According to CHGNet 0.3.0 (machine-learned potential), γ-Si3N4 (space group Fd-3m) (+1% biaxial strain in the (001) plane) has a volume per atom of 9 Å³ per atom. Experimentally, unstrained Si3N4 (P63/m) has a volume of 10.39 Å³/atom (150 K, diffraction).
According to PET-MAD-S 1.6 (machine-learned potential), ordered Sn<sub>0.2</sub>Ge<sub>0.1</sub>Si<sub>0.7</sub> (space group Imm2) (remark: without LO-TO splitting) has a top zone-centre optical mode of 480 cm⁻¹.
According to DFT (LDA), a free-standing 2D crystal of GeSe (uniaxial Δa/a<sub>0</sub> = +3%, with a the shortest lattice vector) (remark: doubtful: the k-points may have missed a band edge, or a crossing of bands) has an EA of 3.8 eV.
According to DFT (LDA), ordered In<sub>0.5</sub>Ga<sub>0.5</sub>P<sub>0.5</sub>As<sub>0.5</sub> (space group R3m) (+2.4% (0001) biaxial strain) has an energy relative to the unstrained structure of 11.03 meV atom⁻¹ and an average of the two in-plane principal stresses (tension taken as positive) of 3.117 GPa.
At the AM05 level, PbZnF<sub>4</sub> (space group Cmc2<sub>1</sub>) shows a computed lowest direct bandgap of 4.819 eV.
According to DFT-r2SCAN, ScAl2B5P8 (space group Cm) has a volume per atom of 15 Å³ per atom.
According to DFT (LDA), Ni<sub>10</sub>Zn<sub>3</sub>Si<sub>3</sub> (space group Amm2) (+0.75% (010) biaxial strain) has an electronic DOS in a window of about ±0.4 eV centered on the Fermi energy of 0.522 states/eV per atom.
At the DFT-PBE level, Sn2CGe (space group R3m) (-1.5% biaxial strain in the (10-10) plane) shows a volume per atom of 23 Å³ per atom.
According to DFT-PBE, spinel MnNi<sub>2</sub>O<sub>4</sub> (remark: not the ground state; doubtful: the cells may be in different spin or electronic states, so their differences needn't come from the stated change) has a D<sub>calc</sub> of 5.465 g/cc, a mean nearest-neighbour (NN) spacing of 1.949 Å, a length of lattice vector a of 8.313 Å and an average distance from the Mn site to its 4 nearest neighbors of 1.925 Å.
According to DFT-PBE, Sc<sub>2</sub>InN<sub>3</sub> (space group C2/m) (C2/m ordering, 44% unlike pairs) (remark: doubtful: it includes the strain energy of another functional's geometry) has a formation enthalpy of -1.2 eV/atom.
At the AM05 level, In<sub>10</sub>GaGe (space group C2) shows an electronic DOS in a window of about ±0.4 eV centered on the Fermi energy of 0.438 states/eV per atom.
According to PET-OMat-S (machine-learned potential), W<sub>2</sub>IrPt (space group Pmm2) has a volume per atom of 15 Å³ per atom.
At the DFT-PBE level, Cd5Zn2SSe6 (space group R3m) (+3% biaxial strain in the (10-10) plane) shows a m<sub>h</sub>* (harmonic average over directions) of 0.242 m₀.
At the PBEsol+D3(BJ) level, 2H-SnS<sub>2</sub> (+3% (0001) biaxial strain) (remark: without LO-TO splitting) shows a top zone-centre optical mode of 314 cm⁻¹. As measured, unstrained SnS2 (P-3m1) has a highest zone-centre phonon of 339 cm⁻¹ (single crystal, room-temperature far-infrared reflectivity).
At the DFT-PBE level, Hf<sub>2</sub>CoNi<sub>3</sub>Si<sub>4</sub> (space group C222) (-2.25% (100) biaxial strain) shows an electronic DOS in a window of about ±0.2 eV centered on the Fermi energy of 0.554 states/eV per atom, a spin polarization near E<sub>F</sub> of -1.86 %, a max. atomic spin moment m<sub>s</sub> of 0.470 Bohr magnetons, an energy relative to the unstrained structure of 14.57 meV atom⁻¹ and an average of the two in-plane principal stresses (tension taken as positive) of -7.372 GPa.
At the DFT-PBE level, Ge<sub>7</sub>Si<sub>5</sub> (space group P3m1) shows a formation enthalpy of 0.0 eV/atom.